Calculated properties

According to r2SCAN meta-GGA, the (010) surface plane of triclinic La5Gd3O12 [P1] (GdO2 termination above La2O, from the bulk band edges) has an E_vac − E_VBM of 4.37 eV.

At the HSE06 hybrid DFT level, the (11-1) surface of CsHg5Cl11 [C2/m] (ending in half a plane of CsCl2 over Cl, from the bulk band edges) shows an E_vac − E_VBM of 7.53 eV.

At the HSE06 hybrid DFT level, the (100) surface plane of monoclinic SnGeS3 [P2_1/c] (S termination above Ge, from the bulk band edges) shows an E_vac − E_VBM of 5.86 eV.

According to r2SCAN meta-GGA, the (010) surface of LiZnPO4·H2O [Pna21] (ending in LiO2H over Zn, from the bulk band edges) has an E_vac − E_VBM of 7.44 eV.

According to HSE06 hybrid DFT, the (11-20) surface of Sm3MnAlS7 [P63] (ending in Sm over SmS2, from the bulk band edges) (remark: 4f levels left out) has an E_vac − E_VBM of 4.60 eV.

At the r2SCAN+rVV10 level, the (100) surface of Pb9O4Br10 [P4/n] (ending in Pb over 2 Br, from the bulk band edges) shows an E_vac − E_VBM of 6.10 eV.

According to r2SCAN meta-GGA, the (110) surface plane of filled skutterudite UFe4P12 (P termination above 2 P, from the bulk band edges) has an E_vac − E_VBM of 4.90 eV.

According to r2SCAN meta-GGA, the (311) surface of rock-salt CrN [Fm-3m] (ending in half a plane of N over Cr, from the bulk band edges) has an E_vac − E_VBM of 4.95 eV.

According to r2SCAN+rVV10, the (011) surface plane of orthorhombic AgGaTeSe [I2_12_12_1] (Ag termination above Te, from the bulk band edges) has an E_vac − E_VBM of 5.24 eV.

According to r2SCAN+rVV10, the (100) surface plane of monoclinic Bi2AsS2 [C2/m] (S termination above Bi and As, from the bulk band edges) has an E_vac − E_VBM of 5.18 eV.

At the HSE06 hybrid DFT level, the (010) surface plane of bridgmanite (MgSiO3) (MgO termination above O, from the bulk band edges) shows an E_vac − E_VBM of 6.47 eV.

According to HSE06 hybrid DFT, the (100) surface plane of triclinic GaAl3O6 [P-1] (2 O termination above 2 Al, from the bulk band edges) has an E_vac − E_VBM of 9.19 eV.

According to HSE06 hybrid DFT, the (011) surface plane of orthorhombic CuAlTeS [I2_12_12_1] (Cu termination above Te, from the bulk band edges) has an E_vac − E_VBM of 5.53 eV.

According to r2SCAN+rVV10, the (011) surface plane of monoclinic C5H6O6U [P2_1/c] (O termination above a half layer of O and H, from the bulk band edges) has an E_vac − E_VBM of 7.95 eV.

At the HSE06 hybrid DFT level, the (010) surface of ZnBeS2 [Pna21] (ending in S over ZnBe, from the bulk band edges) shows an E_vac − E_VBM of 6.85 eV.

According to r2SCAN meta-GGA, the (110) surface plane of tetragonal Ba6Fe8S15 [I4/m] (S termination above Ba, from the bulk band edges) has an E_vac − E_VBM of 4.36 eV.

At the r2SCAN meta-GGA level, the (110) surface plane of TiO2-II (O termination above Ti, from the bulk band edges) shows an E_vac − E_VBM of 7.33 eV. Measurements on TiO2 (P42/mnm) find an ionisation energy of 8.2 eV ((110) face).

According to HSE06 hybrid DFT, the (221) surface of Li4GeO4 [Cmcm] (ending in half a plane of Li over Li, 2 O (out of LiO2), Li (out of LiO2), O, Li, GeO, half a plane of Li and GeO, from the bulk band edges) has an E_vac − E_VBM of 5.79 eV.

According to HSE06 hybrid DFT, the (100) surface plane of orthorhombic Mg2ZnSeS2 [Cmc2_1] (ZnSe termination above S, from the bulk band edges) has an E_vac − E_VBM of 7.20 eV.

According to HSE06 hybrid DFT, the (10-14) surface plane of rhombohedral GaAlF6 [R-3] (2 F termination above GaAlF2, from the bulk band edges) has an E_vac − E_VBM of 13.91 eV.

At the r2SCAN meta-GGA level, the (100) surface of Lu2Si2O7 [P43212] (ending in O (out of LuSiO2) over half a plane of O, half a plane of O and LuSiO, from the bulk band edges) shows an E_vac − E_VBM of 8.47 eV.

According to r2SCAN+rVV10, the (110) surface plane of monoclinic Cu2In2Te3S [C2] (Te termination above In, from the bulk band edges) has an E_vac − E_VBM of 4.90 eV.

According to r2SCAN meta-GGA, the (111) surface plane of cubic Ag7PS6 [P2_13] (S (out of Ag3S) termination above 3 Ag and Ag, from the bulk band edges) has an E_vac − E_VBM of 5.55 eV.

According to r2SCAN meta-GGA, the (111) surface of Bi2(CO3)3 [I213] (ending in 3 O over 3 O and 3 O, from the bulk band edges) has an E_vac − E_VBM of 7.53 eV.